Computed values

Compound & Symmetry & System & Method & Remark & Result & lab value \\
\hline
Al1 Cu1 & P4/mmm & - & GGA-PBE & - & volume 14 Å³/atom & Al1 Cu1 (C2/m): volume 14.03 Å³/atom (diffraction) \\
Y3ScP4 & Pm-3m & - & GGA-PBEsol & - & lowest optical phonon at the zone centre (negative if imaginary) 115.2 cm⁻¹ & - \\
Bi1 Hf2 K1 O6 & Pmm2 & at 7.5 GPa & GLLB-SC & - & calculated band gap 6.4 eV & - \\
Mo1 O6 Re1 & P4mm & - & PET-MAD-S 1.6 (machine-learned potential) & without LO-TO splitting & top optical phonon 900 cm-1 & - \\
Ge1 Pb1 Pd4 & P-6m2 & - & GGA-PBE & - & density of states within about 0.2 eV of the Fermi level 0.514 states/eV per atom & - \\
TiSi2O6 & C2 & - & rVV10 & doubtful & hole mass (harmonic mean over directions) 3.079 m_e & - \\
delta′-LiAl3 & Pm-3m & - & r²SCAN & - & lowest optical phonon at the zone centre (negative if imaginary) 225.0 cm⁻¹ & - \\
CdZn4Se5 & I-4m2 & - & HSEsol & - & calculated band gap 1.9 eV & Cd0.2Zn0.8Se (alloy, zincblende, F-43m): band gap 2.37 eV (film, 300 K, spectroscopic ellipsometry) \\
CuBiSe2 & Pmmn & +2.4% biaxial strain in the (010) plane, other dimensions held & PBE+D3(BJ) & doubtful & mean in-plane stress, positive in tension 3.374 GPa & - \\
Al1 As1 Ga1 N1 & P3m1 & - & GGA-PBEsol & - & volume 16 Å³/atom & - \\
Al1 Ga1 Sb2 & P3m1 & - & HSE06@PBE & - & calculated smallest direct gap 0.838 eV & - \\
Fe1 O8 Rb1 W2 & P-3m1 & - & PBE+U & - & net moment 0.0 μB/atom & - \\
C1 Mo1 N1 Ti1 & P3m1 & - & GGA-PBEsol & - & density of states within about 0.2 eV of the Fermi level 0.877 states/eV per atom; mean Fermi velocity 2.595 10⁵ m/s & - \\
TaSe2 (tantalum diselenide) & - & 2D sheet, -1% uniaxial strain in its plane, at right angles to a shortest lattice vector & GGA-PBE & - & density of states within about 0.2 eV of the Fermi level 0.798 states/eV per atom; energy relative to the unstrained cell 0.889 meV/atom; uniaxial stress, positive in tension -0.875 N/m & - \\
Co & Fm-3m & - & MACE-MPA-0 (machine-learned potential) & - & bulk modulus 206 GPa & bulk modulus 182 GPa (300 K) \\
B3 Ga1 N2 P2 & Amm2 & at 4.5 GPa & PBE0 & - & calculated smallest direct gap 1.212 eV & - \\
3R-tungsten disulfide & R3m & -4.5% biaxial strain in the (0001) plane, other dimensions held & PBE0@PBE & - & calculated band gap 2.0 eV & unstrained WS2 (3R, R3m): optical gap 2.07 eV \\
Ag1 Au1 Ni4 Sn2 & R3m & - & r²SCAN & doubtful: it includes the strain energy of another functional's geometry & energy of formation 0.1 eV/atom & - \\
Cr3 Ni1 O7 & R-3 & - & PBE+U & - & net moment 0.7 μB/atom & - \\
Ge1 Si1 Ti2 & Pmmm & - & GGA-PBE & - & density of states within about 0.2 eV of the Fermi level 0.606 states/eV per atom; mean Fermi velocity 3.562 10⁵ m/s & - \\
Al3As2Sb & P3m1 & - & AM05 & - & calculated smallest direct gap 0.619 eV & - \\
S8 Sn3 Zr1 & - & 2D sheet, -1.2% biaxial strain in its plane & GGA-PBEsol & - & hole mass (harmonic mean over directions) 0.336 m_e; energy relative to the unstrained cell 3.206 meV/atom; mean in-plane stress, positive in tension -1.106 N/m & - \\
α-cristobalite-like carbon dioxide & P41212 & -3.6% biaxial strain in the (001) plane, other dimensions held & GGA-PBEsol & - & mean electron mass 0.83 m_e & - \\
W2PtNi & C2/m & - & MACE-MPA-0 (machine-learned potential) & - & bulk modulus 268 GPa & - \\